Q: What does DFT-LDA give for Sr₂H₂ClBr in P4mm?
A: The volume per atom is 19.1 Å3/atom.

Task: estimate the DFT (PBE) result for GaAlSb₂ in Cm (+3% uniaxial strain along [010]).
Answer: volume per atom 30.5 Å3/atom

Q: What does DFT (PBEsol) give for HfTiSe4 in R-3m (at 6 GPa)?
A: The volume per atom is 18.7 Å3/atom.

Q: What does DFT (PBEsol) give for Sr₃AsSb in Pm-3m?
A: The volume per atom is 38.1 Å3/atom.

Q: What does DFT-LDA give for NiAl₂ in P-3m1?
A: The volume per atom is 12.9 Å3/atom.

Q: What does DFT (PBE) give for Ge3Si in P-6m2 (+1% uniaxial strain along [0001])?
A: The volume per atom is 23.2 Å3/atom.

Task: estimate the PBE+U result for Sr2CoAlO5 in Ima2.
Answer: volume per atom 13.3 Å3/atom

Q: What does RPBE give for cubic perovskite barium zirconate (+2% uniaxial strain along [111])?
A: The volume per atom is 15.7 Å3/atom.
When unstrained BaZrO3 (Pm-3m) is measured, the volume is 14.73 Å³/atom (diffraction).

Task: estimate the SCAN result for B1 potassium fluoride.
Answer: volume per atom 18.6 Å3/atom
Measurements on it find a volume of 19.11 Å³/atom (diffraction).

Task: estimate the PET-OMat-S (machine-learned potential) result for Mn₃Ge in Pm-3m.
Answer: volume per atom 12.2 Å3/atom

Q: What does DFT (PBEsol) give for InLi2F3 in Immm (at 4.5 GPa)?
A: The volume per atom is 11.4 Å3/atom.

Q: What does DFT (PBE) give for Fe₃Co in R-3m (-0.5% uniaxial strain along [11-20])?
A: The volume per atom is 10.8 Å3/atom.